According to PBE+U, barium strontium titanium oxide (BaSrTi2O6) [P4mm, #99] has a calculated maximum bandgap in the neighbourhood of the Fermi energy of 2.300 eV and a calculated HOMO-LUMO gap of 2.300 eV. Measurements on BaSrTi2O6 (alloy, Pm-3m) find a band gap of 3.46 eV (film, optical absorption edge).
At the r2SCAN level, In3AlAs2PSb [Amm2, #38] shows a V/N of 28 A^3/atom.
At the PET-OMat-S (machine-learned potential) level, indium aluminum gallium nitride (In10AlGaN12) [I-42m, #121] shows a V/N of 15 A^3/atom.
At the PBE+D3(BJ) level, a sheet of CuSe [P4/nmm] (3 layers) shows an electronic density of states near the Fermi level (within about 0.2 eV) of 0.692 states/eV per atom.
According to PBE, hafnium titanium silicide (HfTi3Si4) [Pm, #6] has a cell length a of 5.080 Å, a unit cell dimension b of 3.678 Å and a c-axis length of 6.645 Å.
At the PBEsol level, L12 Pd3Au [Pm-3m] shows a V/N of 15 A^3/atom.
At the PBEsol level, La3AgGeS7 [P6_3, #173] shows an electron effective mass of 0.94 mₑ.
At the PET-OMat-S (machine-learned potential) level, intermetallic Mn3Co [Pm-3m, #221] shows a formation energy of -0.1 eV per atom.
At the LDA level, a neutral tungsten antisite on the molybdenum site (W_{Mo}) (site 2 of 2) in tungsten molybdenum rhenium sulfide (WMo2ReS8) [Pmm2, #25] (24 atoms per supercell) (remark: doubtful: the cells may differ in a second way, such as a distortion that only some of them made, so their differences needn't come from the stated change) shows an electronic density of states near the Fermi level (within about 0.4 eV) of 0.160 states/eV per atom.
At the PBEsol level, a neutral O interstitial in CuCr2S4 [I41/amd] (28-atom cell) shows a largest atomic shift in the host crystal of 0.510 Å.
According to LDA, Ga5PAs4 [R3m, #160] (remark: doubtful: the gap is so narrow that the bands may be inverted) has a hole effective mass m_h* harmonically averaged over directions of 0.046 mₑ.
At the AM05 level, mercury indium gallium telluride (HgInGaTe4) [I-4, #82] shows a calculated band gap of 0.5 eV.
According to PBE, a neutral C vacancy (site 2 of 2) in Nb4C3N [Fmm2] (24-atom cell) has an average outward displacement of the defect's nearest neighbors of 0.045 Å and a largest atomic shift in the host crystal of 0.046 Å.
According to r2SCAN, SrIn2S4 [Cccm] has a calculated band gap of 2.6 eV.
At the PET-MAD-S 1.6 (machine-learned potential) level, AlBN2 [Cm, #8] shows a V/N of 9 A^3/atom.
According to r2SCAN+D4, a 2D slab of In6Ga2Se3S5 has a calculated band gap of 2.4 eV.
At the PBE+D3 level, Al12As9SbP2 [Pm, #6] (remark: doubtful: it includes the strain energy of another functional's geometry) shows a mixing energy relative to Al4As3Sb and Al4As3P in the Pmm2 structure of 4.065 meV atom⁻¹.
At the PBE level, a film with its surfaces parallel to the (110) planes of strontium calcium fluoride (SrCa2F6) (~10 Å thick ({111} of the parent cubic lattice), outermost F replaced by Cl) shows a mean distance to the closest neighbouring atom of 2.488 Å, a thickness t measured between outermost atomic centres of 9.648 Å and a distance from a substituent to the closest unsubstituted atom of the slab of 2.720 Å.
At the PBEsol level, the (110) surface of Fe3Si [Fm-3m] (5.9 Å film) shows an electronic density of states near the Fermi level (within about 0.2 eV) of 0.914 states/eV per atom, a DOS spin polarization near E_F of -36.15 % and a largest local magnetic moment (spin contribution) of 2.545 μB.
At the PBE0@PBE level, a 2D slab of Ge2TeSe [Pmc2_1, #26] (2-layer-thick film) (remark: doubtful: the cells may differ in a second way, such as a distortion that only some of them made, so their differences needn't come from the stated change) shows a valence band maximum below the vacuum level of 4.7 eV.
According to PBE, ScIn3Ga2Al2O12 [R3] has a V/N of 11 A^3/atom.
At the PBEsol level, indium incorporated on the cadmium sublattice (In_{Cd}) (site 2 of 5) in Cd5SSe4 [Cm, #8] (1 out of 15) shows a cell length a of 7.424 Å, a unit cell dimension b of 4.287 Å, a c-axis length of 17.67 Å, an average distance from the dopant site to its 4 nearest neighbors of 2.656 Å and a relative change in volume per atom of 1.165 %.
At the revPBE level, a (110)-oriented surface of sodium lithium chloride (NaLiCl2) [P4/mmm, #123] (thickness t = 10.7 Å) (remark: doubtful: it includes the strain energy of another functional's geometry) shows a surface energy γ of 0.0 J m-2.
According to LDA, neutral hydrogen in an interstitial position (H_{i}) in GeSi3 [C2/m, #12] (32 atoms per supercell) has a largest atomic shift in the host crystal of 0.446 Å.